Computed values

1. AgCd2AlSe4 (I-42m): TPSSh computed electronic band gap 1.61 eV
2. Ag<sub>5</sub>F<sub>4</sub>I (I4/m, no. 87): HSE06 computed electronic band gap 1.54 eV
3. BaSrSn2H12 (R-3m): PBEsol0 computed electronic band gap 2.45 eV
4. BaGaP2O8 (C2/m): AM05 computed electronic band gap 0.00 eV
5. AlB2-type HfB2 (P6/mmm): HSE06 computed electronic band gap 0.00 eV; vs experiment: band gap 0 eV (a metal, no gap)
6. CsMg2Cu2As3 (Pmmm), at 1 GPa: HSE06 computed electronic band gap 0.00 eV
7. Ba<sub>4</sub>Si<sub>2</sub>N<sub>4</sub>Br<sub>2</sub>ICl (P1, no. 1): PBEsol computed electronic band gap 2.53 eV
8. Hf<sub>3</sub>FeRh<sub>2</sub> (P4/mmm, no. 123): PBEsol computed electronic band gap 0.00 eV
9. AgAuAl2O4 (C2): DD-PBE0 computed electronic band gap 3.66 eV
10. Si<sub>2</sub>GeSn (P2/m, no. 10), +1.5% (010) biaxial strain, out-of-plane dimension fixed: PBEsol computed electronic band gap 0.00 eV
11. Bi2TaAsO8 (P2/c): HSE06 computed electronic band gap 4.60 eV
12. Fe<sub>2</sub>BiNbO<sub>6</sub> (R3, no. 146): mBJ (remark: doubtful) computed electronic band gap 1.41 eV
13. strontium acetylide (SrC<sub>2</sub>) (C2/m, no. 12): r2SCAN computed electronic band gap 2.77 eV
14. LaCo2B2 (I4/mmm), +3% uniaxial strain along [001], other dimensions held: LAK computed electronic band gap 0.00 eV; vs experiment: unstrained LaCo2B2 (I4/mmm): band gap 0 eV (metallic, no gap)
15. Ir<sub>2</sub>RhCo<sub>4</sub>Ni (P4/mmm, no. 123): HSE06 computed electronic band gap 0.00 eV
16. Pt3Ni4Sn (C2/m): HSE06 computed electronic band gap 0.00 eV